Formula; Space group; observed; Method; Heat of formation [eV/atom]
C8Nb8Ti; P-31m, no. 162; -; r2SCAN meta-GGA; -0.73
ThIr2; Fd-3m; formation enthalpy -234 kJ/mol (give or take 0.035, by high-temperature direct synthesis calorimetry); r2SCAN meta-GGA; -0.86
NaNb3O9Zn; Cc, no. 9; -; r2SCAN meta-GGA; -2.65
scandium oxyfluoride; I4/mmm, no. 139; -; HSE06 hybrid DFT; -3.91
BiLiTe2; Fdd2, no. 43; -; r2SCAN+D4; -0.57
La2MgO6Sn; P2_1/c, no. 14; -; r2SCAN meta-GGA; -3.08
O6Sb2U; P-3m1, no. 164; -; r2SCAN+rVV10; -2.11
cesium tetraiodogallate; P4/n, no. 85; -; r2SCAN+rVV10; -1.03
Cd2Mg6Sr; P4/mmm, no. 123; -; r2SCAN meta-GGA; -0.13
O6PtSr4; R-3c, no. 167; -; r2SCAN meta-GGA; -2.49
L12 yttrium trialuminide; -; YAl3 (P63/mmc): formation enthalpy -185.6 kJ/mol, or -0.4809 eV/atom (Calvet calorimetry); BEEF-vdW; -0.42
LiBiO2; P2/c; -; r2SCAN meta-GGA; -1.60
Bi2Cs2PbTe5; R3m, no. 160; -; r2SCAN+rVV10; -0.69
CHfNNb; P4/mmm, no. 123; -; r2SCAN meta-GGA; -1.24
CsNa2NbSe4; I-42m, no. 121; -; r2SCAN+rVV10; -1.21
cadmium gallium selenide; R-3m, no. 166; -; r2SCAN+D4; -0.66
KBa3Ge4; P2/m; -; r2SCAN meta-GGA; -0.59
GaSnGeP; R3m; -; HSE06 hybrid DFT; -0.12
F9PRbSb; R3m, no. 160; -; r2SCAN meta-GGA; -2.81
CsCuSe; Cmcm, no. 63; -; r2SCAN meta-GGA; -0.79
Sr2FeH6; Fm-3m; -; r2SCAN meta-GGA; -0.58
α-cesium lead iodide; Pm-3m, no. 221; CsPbI3 (Pnma): formation enthalpy -538.9 kJ/mol (solution calorimetry in DMSO); r2SCAN meta-GGA; -1.17
hafnium tin carbide MAX phase; -; -; r2SCAN meta-GGA; -0.83
tetragonal germanium phosphide; -; GeP (C2/m): formation enthalpy -21 kJ/mol, or -0.109 eV/atom (298.15 K); r2SCAN meta-GGA; 0.08